TiCo2Ni in Cmcm was studied in r²SCAN, where its mass density equals 7.95 g/cc, its E_compound − E_competing phases equals 42 meV/atom, its cohesion energy equals 4.95 eV/atom and its density of states at the Fermi level equals 0.66 per eV per atom.

Within r2SCAN+rVV10, InTaS2 in P-6m2 is found to have a mass density of 7.29 g/cc, an E_compound − E_competing phases of -42 meV/atom, a cohesion energy of 5.31 eV/atom and a density of states at the Fermi level of 0.33 per eV per atom.

Cu2ZnO4 (100) in Fd-3m was studied in learned potential, on a structure that it relaxed and DFT didn't, where its ΔE_ads of H* (MLFF energy, MLFF-optimised geometry) equals -2.36 eV, its adsorption energy E_ads of OH (structure optimized and energy computed with a machine-learning interatomic potential) equals 0.95 eV and its MLP-predicted E_ad of H minus that of OH on the MLP-relaxed structure equals -3.32 eV.

Within HSE, Cd3AsSe4Br in P63mc is found to have a calculated band gap of 2.4 eV.

Within r²SCAN, silver tantalate in P-62m is found to have a magnetization M of 0.0 Bohr magnetons per atom.

Ge2H7Cl3 in P1 was studied in r2SCAN+D4, where its magnetization M equals 0.0 Bohr magnetons per atom.

NiTa2Se2S3 in Cmcm was studied in r2SCAN+rVV10, where its mass density equals 6.76 g/cc, its E_compound − E_competing phases equals 12 meV/atom, its cohesion energy equals 5.51 eV/atom and its density of states at the Fermi level equals 0.16 per eV per atom.

Within r²SCAN, Th2W2Fe15 in R-3m is found to have a volume of 14 Å3/atom.

Ag3VF6 in C2/m was studied in r2SCAN+U (remark: the magnetic order is undecided), where its maximum local magnetic moment equals 1.54 μ_B, its magnetisation μ_0M equals 0.16 T and its energetic preference for ferromagnetism over the lowest-lying alternative ordering equals 0.0 meV per magnetic atom.

Within r2SCAN+rVV10, cesium vanadium trichloride in P63/mmc is found to have a formation energy of -2.1 eV/atom.

Hf3Ni2CuGa3 in P-62m was studied in r²SCAN, where its mass density equals 11.10 g/cc, its E_compound − E_competing phases equals 22 meV/atom, its cohesion energy equals 5.11 eV/atom and its density of states at the Fermi level equals 0.29 per eV per atom.

BaZn2Sb2 in Pnma was studied in r2SCAN+rVV10, where its mass density equals 6.20 g/cc, its E_compound − E_competing phases equals -58 meV/atom and its cohesion energy equals 2.90 eV/atom.

Within HSE, Ruddlesden–Popper LiLaTiO4 is found to have a formation energy of -3.2 eV/atom.

Sr2ClF3 in P-3m1 was studied in r²SCAN, where its formation energy equals -3.9 eV/atom.

Experiment gives La2S3 (Pnma) a volume of 25.78 Å³/atom (diffraction). Within r2SCAN+D4, α-lanthanum sesquisulfide is found to have a volume of 25 Å3/atom.

Ce3MnBi5 in P63/mcm was studied in r²SCAN, where its magnetization M equals 0.8 Bohr magnetons per atom.